{"compound": "Er3Ir11B4", "space_group": "P6/mmm", "method": "DFT (PBE)", "remark": "4f moments left out", "magnetization M [μB per atom]": 0.00}
{"compound": "YPd₂B₂C (yttrium palladium borocarbide)", "space_group": "No. 139", "method": "r2SCAN meta-GGA", "ρ [g/cc]": 7.33, "cohesive energy (E_coh) [eV atom⁻¹]": 5.94, "DOS at EF [per eV per atom]": 0.47}
{"compound": "Cl₅Sn₂Tl", "space_group": "No. 140", "method": "r2SCAN+rVV10", "E_f [eV atom⁻¹]": -1.24}
{"compound": "LiO₅V₂", "space_group": "No. 31", "experimental value": "LiO5V2 (Cmcm): volume = 12.53 Å³/atom (diffraction)", "method": "r2SCAN+U", "average volume per atom [Å³/atom]": 11.8}